DFT results

BLYP predicts that 211 MAX phase Nb₂AlC has a G_iso of 102 GPa, an E_iso of 251 GPa, a polycrystalline Poisson's ratio ν of 0.232, a C11 of 279 GPa, a C12 of 79.5 GPa and a C13 of 108 GPa. In experiments on it, the shear modulus is 117 GPa (polycrystal, ultrasonic speeds of sound), the Young's modulus is 286 GPa (polycrystal, ultrasonic speeds of sound) and the Poisson's ratio is 0.21 (polycrystal, ultrasonic speeds of sound).
RPBE gives skutterudite cobalt triphosphide a G_iso of 113 GPa, an E_iso of 267 GPa, a polycrystalline Poisson's ratio ν of 0.183, a C11 of 300 GPa, a C12 of 61.0 GPa and a C13 of 61.0 GPa.